Computed values

Crystal, Symmetry, System, Method, Remark, Result, observed
MgLiKO2(100) surface, No. 12, 9.3 Å thick layer, DFT (r2SCAN), -, E_surf 0.83 J m-2, -
MoPAs(010) surface, No. 36, 17.2 Å thick layer, DFT (PBEsol), -, mean density of states in a window of roughly ±0.2 eV centred on EF 0.304 states/eV per atom, -
davemaoite (CaSiO3), No. 221, "rhodium atom occupying a silicon lattice site, 1/8 substitution", r2SCAN+D3(BJ)-ATM, -, M_tot per cell 1 μ_B; maximum atom-resolved spin moment 0.442 μ_B, -
GaTi2C, No. 166, -, MS1, -, mean density of states in a window of roughly ±0.2 eV centred on EF 0.311 states/eV per atom; average electron speed at the Fermi level 4.744 10⁵ m/s, -
TaSrF7(010) surface, No. 11, 10.8 Å thick layer, hybrid DFT (HSE06), -, ⟨dNN⟩ 2.009 angstrom; height difference between the highest and lowest nuclei in the film 10.76 angstrom; shortest interatomic distance 1.854 angstrom, -
Zr2Be17, No. 166, "neutral missing zirconium atom, 38-atom supercell", DFT (r2SCAN), -, average outward displacement of the defect's nearest neighbors -0.006 angstrom; largest displacement magnitude among host-lattice atoms 0.086 angstrom, -
Ga2In2PSb3, No. 166, "neutral gallium on the antimony site (next to 6 Ga), 32 atoms per supercell, pure elements as reference", DFT (r2SCAN), doubtful, ΔEf 0.09 eV, -
InNa4Br5(100) surface, No. 87, 19.2 Å thick layer, DFT-LDA, doubtful: it includes the strain energy of another functional's geometry, E_surf 0.26 J m-2, -
ordered Mg0.25Zn0.75O, No. 12, "nickel atom occupying a zinc lattice site (site 2 of 2), x_Ni = 8.33%", hybrid DFT (HSE06), -, calculated largest spacing between adjacent energy levels near the Fermi level 2.561 eV; calculated energy gap between occupied and unoccupied states 2.561 eV; M_tot per cell 2 μ_B; maximum atom-resolved spin moment 1.741 μ_B, "Mg0.25Zn0.75O (alloy, P63mc): band gap 3.83 eV (film, optical absorption)"
VTiZr2N4(11-20) surface, No. 160, 6.2 Å thick layer, hybrid DFT (HSE06), -, calculated bandgap 0.00 eV, -
GaAlZn2Ti12, No. 202, -, AM05, -, calculated bandgap 0.00 eV, -
CoNb3, No. 223, "neutral cobalt on the niobium site, 32-atom supercell", HSEsol, -, mean density of states in a window of roughly ±0.4 eV centred on EF 0.610 states/eV per atom, -